Within r²SCAN+rVV10, C4H12N2S2Zn in C2/c is found to have a calculated bandgap energy of 4.3 eV.

Li6Si2O7 in P-421m was studied in HSE06 hybrid DFT, where its calculated bandgap energy equals 6.7 eV.

Within GW (G0W0@r²SCAN), Ag1 Bi1 Cr2 O8 in I-4, #82 is found to have a calculated bandgap energy of 2.5 eV.

Within GW (G0W0@r²SCAN), O6 Sb2 Zn1 in P4_2/mnm, #136 is found to have a calculated bandgap energy of 3.2 eV. Experiment gives it a band gap of 3.38 eV (tri-rutile, single crystal, optical absorption).

Within HSE06 hybrid DFT, As2 Au1 Cs3 K2 in R-3m, #166 is found to have a calculated bandgap energy of 1.7 eV.

Cu1 F6 Zn2 in P4_2/mnm, #136 was studied in HSE06 hybrid DFT, where its calculated bandgap energy equals 4.4 eV.

Within HSE06 hybrid DFT, Eu2(C4O4)2(C2O4)·4H2O in P2_1/c, #14 is found to have a calculated bandgap energy of 1.6 eV.